DFT results

Al2CuPd4Zn (Cmmm, No. 65) / r²SCAN+SOC / V/N: 13.8 Å3/atom
CdS2Zn (P-4m2, No. 115), uniaxial strain ∥ [001]: -0.8% / MS1 / V/N: 22.6 Å3/atom
AuTe2Y (R-3m, No. 166) / HSE / V/N: 37.4 Å3/atom
As3GaIn4Sb2 (R3m, No. 160) / LDA / V/N: 28.9 Å3/atom
PbSSe3Zn3 (P3m1, No. 156) / HSE / V/N: 25.5 Å3/atom
Be5STe4 (R3m, No. 160) / r²SCAN / V/N: 21.0 Å3/atom
AsBi3Se6 (R3m, No. 160) / rVV10 / V/N: 28.4 Å3/atom
AlGeNi (F-43m, No. 216) / optB88-vdW / V/N: 15.2 Å3/atom
HgCdSe2 (R3m) / r²SCAN / V/N: 29.2 Å3/atom
Zr2P2O (C2/m) / r²SCAN / V/N: 18.9 Å3/atom
AgZnIn2 (Amm2) / r²SCAN+SOC / V/N: 20.8 Å3/atom
Al2Fe3Pb (P-3m1, No. 164) / PET-OMat-S (machine-learned potential) / V/N: 13.6 Å3/atom
Ba2Co2RhAuB4 (C222) / vdW-DF3-opt2 / V/N: 16.3 Å3/atom
Ta5VPd4 (Cmmm) / r²SCAN+SOC / V/N: 16.2 Å3/atom
Li3NaTe2 (P-4m2, No. 115) / r²SCAN / V/N: 25.3 Å3/atom
HfS4Ti (Pmn21, No. 31) / r²SCAN / V/N: 22.3 Å3/atom
yttrium orthotantalate (I41/amd, No. 141) / r²SCAN / V/N: 14.7 Å3/atom [experiment: YTaO4 (P2/c): volume 12.22 Å³/atom (diffraction)]
AlAu2GaMg2 (P-4m2, No. 115) / PET-OMAD-S (machine-learned potential) / V/N: 19.7 Å3/atom
Ga2IrSc (Cmcm, No. 63), at 6 gigapascals / HISS / V/N: 15.9 Å3/atom
MgNbCuNi (F-43m) / rMS-RPBEl / V/N: 14.4 Å3/atom
2H-copper aluminum dioxide, uniaxial strain ∥ [1-100]: -3% / PET-OMAD-S (machine-learned potential) / V/N: 9.7 Å3/atom [experiment: unstrained CuAlO2 (P63/mmc): volume 9.99 Å³/atom (diffraction)]
BaFNaS (P4/nmm, No. 129) / GGA-PBEsol / V/N: 21.9 Å3/atom
Sr2YLaIr (P4/mmm) / GGA-PBEsol / V/N: 37.2 Å3/atom
FeNiTi4 (P4/mmm, No. 123) / HSE12 / V/N: 14.1 Å3/atom
vanadium monophosphide (I41md, No. 109) / HSE / V/N: 12.8 Å3/atom [experiment: VP (P63/mmc): volume 13.62 Å³/atom (diffraction)]
BaCa2O5Sr2 (C2/m, No. 12) / HSE / V/N: 16.6 Å3/atom
Al4CO4 (Cmc21), -0.5% biaxial strain in the (001) plane / r²SCAN / V/N: 12.3 Å3/atom [experiment: unstrained Al4CO4 (Cmc21): volume 12.46 Å³/atom (diffraction)]
Ra2Be4As3P (Amm2) / r²SCAN / V/N: 20.2 Å3/atom
Au2Ge2ScY (P3m1, No. 156) / r²SCAN / V/N: 19.8 Å3/atom
HfPtSSe3 (P3m1, No. 156), at 1.5 gigapascals / rVV10 / V/N: 22.7 Å3/atom
Zn3CdO2S2 (C2), +3% biaxial strain in the (001) plane / GGA-PBEsol / V/N: 16.5 Å3/atom
Al4AsN3 (P3m1, No. 156), at 3 gigapascals / r²SCAN / V/N: 13.1 Å3/atom